First-principles data

Within optB88-vdW, monoclinic AgVOF4 in P2_1/c, #14 is found to have a heat of formation of -2.4 eV/atom.
Within DFT (r2SCAN), monoclinic LaSiTe3 in P2_1/c, #14 is found to have a compression modulus of 36 GPa.
tetragonal Zn5In2Te8 in I-4m2, #119 was studied in HSE06 with spin-orbit coupling where it matters, at 300 K, where its HSE06 electron DOS mass equals 0.18 m_0.
Gd2B4O9 in P-1 was studied in DFT (r2SCAN), where its shear modulus equals 87 GPa and its E-modulus equals 221 GPa.
Within hybrid DFT (HSE06), orthorhombic RhSbO4 in Cmmm, #65 (temperature: 300) is found to have a κL along c at 300 K (HSE06, phonon BTE) of 83.27 W/(m K).
the rhombohedral Y3Cu2Al7(11-26) surface in R-3m, #166 was studied in DFT (r2SCAN), where its surface energy equals 1.4 J/m^2.
Within DFT (r2SCAN+U), wolframite-type iron(II) tungstate (start: r²SCAN+U) is found to have a band gap of the r2SCAN+U starting point for G0W0 of 1.49 eV.
Within rev-vdW-DF2, monoclinic yttrium monocarbide (YC) in C2/m, #12 is found to have a theoretical density of 4.70 g/cc, an E_hull (compound itself excluded from the hull) of 89 meV atom⁻¹ and a Fermi-level density of states of 0.66 per eV per atom.
Within DFT (r2SCAN), orthorhombic Ti3Au in Cmcm, #63 (no spin) is found to have an atomic volume of 17 Å3/atom. When Ti3Au (Pm-3m) is measured, the volume is 17.83 Å³/atom (diffraction).
Within DFT (r2SCAN), the cubic PtBiSb(110) surface in P2_13, #198 is found to have an E_vac − EF of 4.4 eV.
Within DFT (r2SCAN), trigonal HfTa3C2 in P-3m1, #164 is found to have a theoretical density of 14.36 g/cc, an E_hull (compound itself excluded from the hull) of 35 meV atom⁻¹, a cohesive energy of 8.27 eV/atom and a Fermi-level density of states of 0.38 per eV per atom.
Within r2SCAN+rVV10, tetragonal PaSc in P4/mmm, #123 (remark: the magnetic order is undecided) is found to have a magnetic moment per atom of 0.0 μB/atom.
Within DFT (r2SCAN), Zr3NbC4 in Cmmm is found to have a compression modulus of 251 GPa.
The (102) surface of Mo7Tc in P4/mmm was studied in DFT (r2SCAN), where its surface energy equals 3.1 J/m^2.
The (21-3) surface of Sc2Hf3Ge4 in P21/c was studied in DFT (r2SCAN), where its surface energy equals 1.7 J/m^2.
Within r2SCAN+rVV10, trigonal LaAgCdAs2 in P3m1, #156 is found to have a compression modulus of 73 GPa.
trigonal Ni4Ta2O9 in P-3c1, #165 was studied in r2SCAN+U, where its magnetic moment per atom equals 0.0 μB/atom.
tetragonal CuMg2InS4 in I-42m, #121 was studied in ensemble Monte Carlo (on r2SCAN's valleys corrected by HSE06), where its electron velocity roll-off from the peak field Ep to 2E_p equals 26 %, its maximum of the electron velocity–field curve equals 1.71 10⁷ cm/s, its field E at which electron vd reaches 90% of v_max equals 62 kV/cm, its Monte Carlo electron mobility along the field equals 470 cm² V⁻¹ s⁻¹, its field strength at which the electron drift velocity vd peaks equals 87 kV/cm and its mean electron energy ⟨E⟩ (F = 100 kV/cm) equals 0.323 eV.
The (021) surface of CaCl2 in Pbcn was studied in DFT (r2SCAN), where its surface energy equals 0.3 J/m^2.
Within r2SCAN+U, with HSE06's ε∞, CuCrO4 in Cmcm is found to have a maximum phonon frequency ω_max at Γ (with NAC) of 1055 cm-1 and a birefringence in the static limit of 0.591.
Within DFT-PBEsol, the tetragonal TbScTe(111) surface in P4/nmm, #129 is found to have a surface energy of 1.1 J/m^2.
the α-molybdenum monoboride(105) surface was studied in DFT (r2SCAN), where its surface energy equals 3.1 J/m^2.
AgHg2AlS4 in I-42m was studied in HSE06 with spin-orbit coupling where it matters, over all directions, where its me* equals 0.17 m_0.
The (112) surface of ScTi2Al5 in P4/mmm was studied in DFT-PBEsol, where its E_vac − EF equals 4.2 eV.